Calculated properties

r2SCAN predicts that SnCd2Cs2Te4 (No. 12) (uniaxial ε_[100] = -3%, ε⊥ = 0) has a calculated Eg^dir of 1.698 eV. LDA predicts that TlMgYCl6 (P312) has a calculated Eg^dir of 3.942 eV. PBEsol gives ScNbO4 (scandium niobate) (No. 12) (lattice parameters set to AlNbO4 values) a calculated Eg^dir of 3.901 eV. As measured, unstrained ScNbO4 (monoclinic wolframite-type, P2/c) has a band gap of 4.8 eV (powder, UV-vis diffuse reflectance). HSE06 predicts that TaAg2AsO6 (No. 2) (lattice parameters set to Ag2VAsO6 values) has a calculated Eg^dir of 3.303 eV. HSEsol predicts that ordered GaAs0.8Sb0.2 (No. 160) has a calculated Eg^dir of 0.341 eV. PBEsol predicts that CaSbO2Cl (No. 11) (+2% isotropic strain within the (001) plane) has a calculated Eg^dir of 3.730 eV. HSE06 predicts that ordered Ba0.25Ca0.75Te (No. 123) (P = 2 GPa) has a calculated Eg^dir of 2.058 eV. HSE06 gives Zr3GeO8 (No. 121) (+1% isotropic strain within the (110) plane) a calculated Eg^dir of 5.906 eV. HSE06+D3(BJ) gives β-gallium(II) selenide (No. 194) (P = 1 GPa) a calculated Eg^dir of 1.898 eV. In experiments on GaSe (P63/mmc) at ambient pressure, the smallest direct gap is 1.97 eV (powder, diffuse reflectance). HSE06 gives fluorite titania a calculated Eg^dir of 3.393 eV. In the lab, TiO2 (anatase, I41/amd) shows a smallest direct gap of 3.98 eV (experiment quoted from earlier work). HSEsol gives Ba2ScO3F (P4/nmm) (-0.8% uniaxial strain along [001]) a calculated Eg^dir of 5.211 eV, an E_strained − E_unstrained of 0.340 meV/atom and a tension-positive uniaxial stress of -0.874 GPa. HSE06 gives Zn3SnSe3Te (No. 160) (remark: doubtful) a calculated Eg^dir of 0.778 eV. r2SCANh predicts that TlAuScLi (No. 216) has a calculated Eg^dir of 1.410 eV. DD-RSH-CAM+SOC predicts that CdZn5S4Se2 (P3m1) (+3.38% shear strain between [11-20] and [1-100]) has a calculated Eg^dir of 2.137 eV. r2SCAN predicts that ordered BeHg0.5Zn0.5Se2 (No. 8) ([100]–[010] shear strain: +1.8%) has a calculated Eg^dir of 1.547 eV. HISS predicts that AlGa5N6 (No. 65) (-2% isotropic strain within the (001) plane) has a calculated Eg^dir of 3.639 eV.